As measured, MoIr (Pmma) has a volume of 14.64 Å³/atom (diffraction). At the PET-MAD-S 1.6 (machine-learned potential) level, MoIr (Cmmm) shows an average volume per atom of 15.0 A^3/atom.
At the HSEsol level, tetragonal Rh-Co-Sn compound RhCo₂Sn (P4/mmm, no. 123) shows an average volume per atom of 13.9 A^3/atom.
At the HISS level, monoclinic Te₂SeSO₈ (Cm, no. 8) shows an average volume per atom of 15.4 A^3/atom.
According to BEEF-vdW, trigonal Sn₆SiC (P3m1, no. 156) (biaxial ε_∥ = +0.75%, (0001) plane) has an average volume per atom of 30.3 A^3/atom.
At the rigid-ion Morse (force field) level, orthorhombic ordered Ba₀.₅Sr₀.₅O (Pmma, no. 51) shows an average volume per atom of 19.1 A^3/atom.
According to PET-MAD-S 1.6 (machine-learned potential), monoclinic Co₂SbAsO₂ (P2₁, no. 4) has an average volume per atom of 12.5 A^3/atom.
According to rev-vdW-DF2, orthorhombic Ru₃CN₂ (Amm2, no. 38) has an average volume per atom of 10.7 A^3/atom.
At the DFT (PBEsol) level, trigonal KNa₂At₃ (P3̄m1, no. 164) shows an average volume per atom of 39.0 A^3/atom.
At the DFT (PBEsol) level, hexagonal Nb-Au-Al compound NbAuAl (P6₃/mmc, no. 194) shows an average volume per atom of 16.4 A^3/atom.
At the DFT (PBEsol) level, rhombohedral Zr₂CSb (R3̄m, no. 166) shows an average volume per atom of 17.7 A^3/atom.
At the PBEsol+D3 level, trigonal AlGa₂NP₂ (P3m1, no. 156) shows an average volume per atom of 17.1 A^3/atom.
According to HISS, PtCd3 (Pmmm) has an average volume per atom of 18.8 A^3/atom.
At the optB88-vdW level, cubic potassium lithium antimonide (K₂LiSb) (F4̄3m, no. 216) shows an average volume per atom of 30.0 A^3/atom.
At the DFT (PBEsol) level, ScAl5N6 (P3m1) (+1.5% biaxial strain in the (0001) plane) shows an average volume per atom of 11.3 A^3/atom.
According to DFT (PBEsol), cubic Zr-Pt-Zn compound ZrPt₂Zn (Fm3̄m, no. 225) has an average volume per atom of 16.3 A^3/atom.
According to optPBE-vdW, monoclinic CrPb₂SbO₆ (C2/m, no. 12) has an average volume per atom of 13.0 A^3/atom.
At the hybrid DFT (HSE06) level, MnFeIr2 (I-4m2) shows an average volume per atom of 13.9 A^3/atom.
At the MACE-MPA-0 (machine-learned potential) level, monoclinic rubidium lithium thorium oxide (Rb₂Li₂ThO₄) (C2/m, no. 12) (biaxial ε_∥ = +2.25%, (010) plane) shows an average volume per atom of 17.4 A^3/atom.
At the PET-MAD-S 1.6 (machine-learned potential) level, BAl2PAs2 (I-4m2) shows an average volume per atom of 19.0 A^3/atom.
According to BEEF-vdW, trigonal H₂Mg₂O₃ (P3̄m1, no. 164) has an average volume per atom of 9.3 A^3/atom.
In the lab, unstrained In2Sr2O5 (Ima2) shows a volume of 15.46 Å³/atom (diffraction). According to DFT (PBEsol), brownmillerite-type In₂Sr₂O₅ (biaxial ε_∥ = +1.2%, (100) plane) has an average volume per atom of 15.6 A^3/atom.
According to SG4, orthorhombic germanium carbide (Iba2, no. 45) has an average volume per atom of 11.3 A^3/atom.
At the DFT (r2SCAN) level, Ga4AlP2Bi3 (Cm) shows an average volume per atom of 26.7 A^3/atom.
According to DFT (PBEsol), tetragonal francium rubidium tantalum oxide (FrRb₂TaO₄) (I4̄2m, no. 121) has an average volume per atom of 23.4 A^3/atom.
According to DFT-LDA, tetragonal Si₄C₃Ge (I4̄2m, no. 121) (uniaxial strain ∥ [001]: +0.8%) has an average volume per atom of 12.4 A^3/atom.
Measurements on unstrained PtV (P4/mmm) find a volume of 14.08 Å³/atom (diffraction). At the MEAM (force field) level, B19 PtV (uniaxial strain ∥ [001]: +3%) shows an average volume per atom of 14.2 A^3/atom.
According to mBEEF, K2NaInI4 (P2/m) (+1.5% uniaxial strain along [010]) has an average volume per atom of 43.0 A^3/atom.
At the DFT (r2SCAN) level, monoclinic Ba₄SiGeTe₄Se₄ (Pm, no. 6) shows an average volume per atom of 34.9 A^3/atom.
According to DFT (PBEsol), orthorhombic ordered AlP₀.₅Sb₀.₅ (Pmc2₁, no. 26) (biaxial ε_∥ = +1%, (001) plane) has an average volume per atom of 24.9 A^3/atom.
According to DFT (PBEsol), Ga3Al2N4P (Cm) (+2% biaxial strain in the (010) plane) has an average volume per atom of 12.8 A^3/atom.
According to DFT (PBEsol), Sc3In2AlN6 (P2/m) has an average volume per atom of 11.2 A^3/atom.
According to r²SCAN+rVV10, trigonal Ge₃S₂Se₄ (P3m1, no. 156) has an average volume per atom of 21.9 A^3/atom.